Simulation summary

Cd4SSe2Te in Pm, No. 6, biaxial ε∥ = -2%, (001) plane
functional: PBEsol
theoretical band-gap energy: 0.17 eV

AlInO3 in R3c, No. 161, biaxial ε∥ = -1.6%, (0001) plane
functional: PBEsol
theoretical band-gap energy: 2.52 eV

AlGaInN3 in P3m1, No. 156, pressure: 6 GPa
functional: HSE06@PBE
theoretical band-gap energy: 2.02 eV

BGaNP in P3m1, No. 156, pressure: 5 GPa
functional: GW (G0W0 from PBE)
theoretical band-gap energy: 1.48 eV

HfLaLiO6Ti in F-43m, No. 216
functional: PBEsol
theoretical band-gap energy: 2.39 eV

stannic selenide, two-dimensional structure, +3% equibiaxial in-plane strain
functional: HSE06
theoretical band-gap energy: 1.58 eV

2H-gallium monophosphide
functional: HSEsol
theoretical band-gap energy: 2.14 eV
measured: GaP (wurtzite, P63mc): band gap 2.13 eV (nanostructure, 4 K)

GaAlSb2 in R3m
functional: GW (G0W0 from PBE)
theoretical band-gap energy: 0.64 eV

O6Sr2TiZr in Pmm2, No. 25
functional: rSCAN
theoretical band-gap energy: 2.82 eV

NiPdSi in Amm2, No. 38
functional: revPBE
theoretical band-gap energy: 0.00 eV

Au2Ni3Sn2 in C2/m, No. 12, ε_[001] = +0.75%, uniaxial
functional: revPBE
theoretical band-gap energy: 0.00 eV

BiLiMg in P4/nmm, No. 129
functional: r2SCAN+D4+SOC
theoretical band-gap energy: 0.00 eV
measured: BiLiMg (antifluorite type, F-43m): band gap 0.4 eV